Computed values

The (010) surface of InSe in Pnnm (16.6 Å film) was studied in PBE+D3(BJ) (remark: doubtful: it includes the strain energy of another functional's geometry), where its surface energy σ equals 0.68 J/m^2.

Si2GeC in P-4m2 was studied in GGA-PBE, where its DOS near EF (about ±0.4 eV) equals 0.186 states/eV per atom.

PdPtTe4 in P21/c was studied in SevenNet-l3i5 (machine-learned potential), where its polycrystalline shear modulus in the Voigt-Reuss-Hill approximation equals 14.36 GPa, its polycrystalline Young's modulus (Hill) equals 40.67 GPa, its polycrystalline Poisson's ratio ν (Hill average) equals 0.416, its longitudinal wave velocity of the polycrystalline aggregate equals 3.344 km s⁻¹, its transverse sound velocity vt of the polycrystalline aggregate equals 1.267 km s⁻¹ and its Debye temperature from elastic constants equals 146.1 K.

A (010) slab of AlBN2 in Cm (t_film = 8.2 Å) was studied in LAK, where its ionization potential (IP) equals 4.96 eV.

Within revPBE, a (0001)-oriented film of cobalt (thickness: approx. 14 Å) is found to have a DOS near EF (about ±0.2 eV) of 0.876 states/eV per atom, a spin polarisation of the electronic states near the Fermi level of -64.78 % and a maximum local spin moment of 1.785 Bohr magnetons.

A two-dimensional crystal of cadmium(II) chloride in R-3m (number of layers: 2) was studied in LDA, where its cleavage energy Ecl equals 0.17 J/m^2.

A two-dimensional crystal of PdPtSSe2Te was studied in r²SCAN, where its computed bandgap energy equals 1.53 eV.

A two-dimensional crystal of hexagonal graphite (carbon) (number of layers: 2) was studied in LDA, where its work function Φ equals 4.63 eV. As measured, C (graphene monolayer, P63/mmc) has a work function of 4.65 eV (monolayer, ultraviolet photoemission spectroscopy).

ordered CdTe0.25Se0.5S0.25 in P-42m was studied in GGA-PBEsol, where its orientationally averaged effective hole mass (harmonic average) equals 0.136 m_e.

Within GGA-PBEsol, the neutral As_Ga defect (site 3 of 4) in AlAs2Ga2P in Pm (supercell size: 24 atoms) is found to have an average nearest-neighbor outward relaxation at the defect site of 0.107 Å and a largest displacement magnitude among host-lattice atoms of 0.132 Å.

Within SevenNet-l3i5 (machine-learned potential), the neutral V_Zr defect in CHfN2Zr2 in P-3m1 (24 atoms per supercell, pure elements as reference) is found to have an E_form of 4.80 eV.

palladium in Fm-3m was studied in r²SCAN (remark: doubtful), where its DOS near EF (about ±0.4 eV) equals 1.540 states/eV per atom.

A (111) slab of fcc platinum (t_film = 9.2 Å) was studied in PW91, where its DOS near EF (about ±0.2 eV) equals 1.910 states/eV per atom.

The (001) surface of rock-salt ScBi in Fm-3m (14.9 Å film) was studied in MS2, where its work function Φ equals 4.15 eV.

Within HSE06, the C_N defect (site 1 of 2) in beta-silicon nitride (6.25% C substitution) is found to have a computed largest spacing between adjacent energy levels near the Fermi level of 2.339 eV, a computed gap between the highest occupied and lowest unoccupied levels of 1.959 eV, a total spin magnetic moment of the cell of 1 Bohr magnetons and a maximum local spin moment of 0.387 Bohr magnetons. Measurements on undoped Si3N4 (amorphous) find a band gap of 5.0 eV (298 K).

Within PW91, a (101) slab of C16 NiZr2 (t_film = 6.1 Å) (remark: doubtful: it includes the strain energy of another functional's geometry) is found to have a surface energy σ of 1.92 J/m^2.

A sheet of LaOI in P4/nmm (1 layer) was studied in vdW-DF-cx (remark: doubtful), where its orientationally averaged effective hole mass (harmonic average) equals 0.579 m_e.

Within MACE-MPA-0 (machine-learned potential), AlB3N4 in P-43m is found to have a ΔEf of -1.02 eV per atom.

Within MACE-MPA-0 (machine-learned potential), the Ge_B defect (site 2 of 3) in AlB3Cr in Cm (1 out of 18) is found to have a ΔE_sub of 1.52 eV.

B5CLa in P4mm was studied in LDA (remark: doubtful: it includes the strain energy of another functional's geometry), where its ΔEf equals -0.30 eV per atom.

ClRe3Se4 in P-1 was studied in HSE06@PBE, where its computed direct band gap equals 1.909 eV.

Within PET-OMAD-S+D3(BJ) (machine-learned potential), WPBr in R3m is found to have a polycrystalline shear modulus in the Voigt-Reuss-Hill approximation of 41.50 GPa, a polycrystalline Young's modulus (Hill) of 103.7 GPa, a C11 of 193.5 GPa, a C12 of 51.24 GPa, a C13 of 30.43 GPa and a C33 of 77.83 GPa.

Within r2SCAN+D3(BJ), ordered MoS1.5Te0.5 in Cm is found to have a conduction-band effective mass of 0.72 m_e.

Within GGA-PBEsol, ordered In0.8Ga0.2P0.2As0.8 in Imm2 (remark: doubtful) is found to have a Debye temperature from elastic constants of 259.6 K.

Within r2SCAN0, ordered CsPbBr2.75Cl0.25 in Pm (remark: doubtful: it includes the strain energy of another functional's geometry) is found to have an enthalpy of mixing ΔH_mix from the Pnma end members CsPbBr3 and CsPbCl3 of 1.966 meV/atom.

Within GGA-PBE, a (0001) slab of Ga3Y in P63/mmc (t_film = 9.0 Å) (remark: doubtful) is found to have a DOS near EF (about ±0.2 eV) of 0.698 states/eV per atom.

ordered In0.25Ga0.5Al0.25P0.5As0.5 in Pm was studied in rev-vdW-DF2, where its computed bandgap energy equals 0.44 eV.

BP in Fm-3m was studied in LDA, where its atomic volume equals 9.8 Å³ per atom. Measurements on BP (F-43m) find a volume of 11.77 Å³/atom (diffraction).

Within GGA-PBE, InTl in R-3m is found to have an a-axis lattice constant of 3.464 Å and a c of 17.06 Å.

Within r²SCAN, a neutral O vacancy (site 8 of 10) in Ta3NbO10 in Pm (28-atom cell, from the pure elements) is found to have an E_form of 6.28 eV.

A two-dimensional crystal of zirconium triselenide in P21/m (thickness 1 layer) was studied in r2SCAN+rVV10, where its ionization potential (IP) equals 5.64 eV.

A two-dimensional crystal of diindium pentatelluride in Cmc21 (thickness 1 layer) was studied in PBE+D3(BJ), where its ΔEf equals -0.06 eV per atom.